Calculated properties

Formula  Symmetry  Method  V/N [Å³/atom]  lab value
orthorhombic PbCdK2  Cmcm, #63  r2SCAN meta-GGA  38.8  PbCdK2 (Ama2): volume 38.04 Å³/atom (diffraction)
CsAu3S2  P-3m1  r2SCAN+rVV10  27.8  volume 28.11 Å³/atom (diffraction)
hexagonal Fe3O6B  P63/m, #176  HSE06 hybrid DFT  10.4  Fe3O6B (Pnma): volume 9.60 Å³/atom (diffraction)
orthorhombic Cr2FeCl6  Pnnm, #58  r2SCAN+U+rVV10  21.7  -